Calculated properties

Compound & Symmetry & Case & Method & Remark & Result & experiment \\
\hline
GeZrO4 & Cmmm & (010) surface, 10.0 Å film & DFT-PBE & - & electron affinity 6.3 eV & - \\
Al4 Fe1 Mn1 Mo6 & I4mm, no. 107 & - & PET-OMat-S (machine-learned potential) & - & transverse acoustic velocity v_T in polycrystalline form 3.208 km/s; Debye temperature from elastic wave velocities 436.2 K & - \\
Bi2 Cd1 K2 Zn1 & P-6m2, no. 187 & - & DFT-PBE & doubtful: it includes the strain energy of another functional's geometry & E_form -0.3 eV per atom & - \\
Lu2O3 & P-3m1 & (0001) surface, 5.6 Å film & DFT-r2SCAN & - & VBM depth below vacuum 7.0 eV & - \\
Ru & - & (10-10) film, about 7 Å thick, with Pt for the outermost Ru & revPBE & doubtful & density of electronic states g(E) within roughly 0.2 eV on either side of the Fermi level 1.195 states/eV per atom & - \\
wulfenite (lead molybdate) & I4_1/a, no. 88 & (001) facet, t_film = 9.0 Å & r2SCAN+rVV10 & - & electron affinity 4.4 eV & - \\
TiPtSiGe & Pmc21 & (010) surface, 6.5 Å film & DFT-PBE & - & vacuum work function 4.7 eV & - \\
Ba1 Ca1 Nb1 O6 Ti1 & Pmmm, no. 47 & - & DFT-PBE & doubtful: it includes the strain energy of another functional's geometry & E_mix (ref. Ba2TiNbO6 and Ca2TiNbO6, both P4/mmm) 8.112 meV per atom & - \\
Al1 As2 B3 P2 & R3m, no. 160 & - & DFT (LDA) & - & mean atomic volume 14 Å³ per atom & - \\
Ge3N4 (germanium nitride) & I-43d, no. 220 & Ge-site Bi (Bi_Ge), substitution level 1/12 & AM05 & doubtful: it includes the strain energy of another functional's geometry & energy of substitution 3.9 eV & - \\
Ta2O5 (tantalum pentoxide) & Pmmn, no. 59 & (010) facet, t_film = 6.6 Å & DFT (LDA) & - & electron affinity 4.1 eV & Ta2O5 (phase not stated): electron affinity = 3.3 eV \\
MoSi2-type Hf2Cu & I4/mmm, no. 139 & - & DFT-PBEsol & - & mean atomic volume 18 Å³ per atom & volume = 18.64 Å³/atom (diffraction) \\
PbFCl-type bismuth oxybromide & - & 2D sheet, 2-layer slab & rVV10 & - & VBM depth below vacuum 7.3 eV & BiOBr (P4/nmm): ionisation energy = 5.94 eV (as-prepared powder, UPS) \\
ScAlO3 & R3c & (11-20) surface, 10.1 Å film & DFT-PBE & doubtful: it includes the strain energy of another functional's geometry & E_surf 1.4 J/m2 & - \\
Pd3 S5 Se1 & - & 2D sheet & DFT-PBE & doubtful & VBM depth below vacuum 6.3 eV & - \\
rhombohedral antimony & - & - & DFT (LDA) & - & unit-cell edge length a 4.308 Å; cell length c 10.97 Å & a = 4.308 Å (grey, rhombohedral) \\
In2Te5 (diindium pentatelluride) & Cmc2_1, no. 36 & 2D sheet, 2-layer slab & PBEsol+D3 & - & electron affinity 4.0 eV & - \\
Au (gold) & - & (110) facet, t_film = 17.2 Å & DFT-PBE & - & calculated band gap 0.0 eV & bulk Au (Fm-3m): band gap = 0 eV (a metal, no gap) \\
ordered In0.5Ga0.5N & P3m1, no. 156 & neutral N vacancy (V_N) (site 5 of 6), 36-atom host supercell, chemical potentials taken from the elemental phases & DFT (LDA) & - & E_form 2.0 eV & - \\
Pb1 S1 Se2 Sn2 & P-3m1, no. 164 & neutral Cu at an interstitial site (Cu_i), supercell of 24 atoms & DFT-PBEsol & - & largest host-atom relaxation distance 0.214 Å & - \\
Cl1 O3 Rb1 & R3m, no. 160 & (11-20) facet, t_film = 12.1 Å & HSE06@PBE & - & calculated band gap 6.6 eV & - \\
Co1 Fe2 Mn1 & P4mm, no. 99 & (110) facet, t_film = 8.0 Å & DFT-PBE & - & density of electronic states g(E) within roughly 0.2 eV on either side of the Fermi level 1.227 states/eV per atom; spin polarization P close to the Fermi level 12.63 %; maximum spin magnetic moment on a single atom 3.020 Bohr magnetons & - \\
Ge1 S1 Se1 Sn1 & Pmc2_1, no. 26 & (110) facet, t_film = 11.7 Å & DFT-PBEsol & - & electron affinity 4.1 eV & - \\
InP & - & (110) film, about 8 Å thick, with N for the outermost P & DFT-PBE & - & mean NN distance 2.287 Å; height difference Δz between the highest and lowest atoms 5.434 Å; substituent–host nearest-neighbor distance in the film 2.148 Å & - \\